Calculated properties

| formula | symmetry | system | method | atomic volume [Å³ per atom] | measured |
|---|---|---|---|---|---|
| CuAu-ordered Ga2AsP | P-4m2 | 1 + 1 superlattice | r2SCAN | 22 | - |
| Au | Fm-3m | - | EAM (force field) | 18 | volume 16.88 Å³/atom (293 K, diffraction) |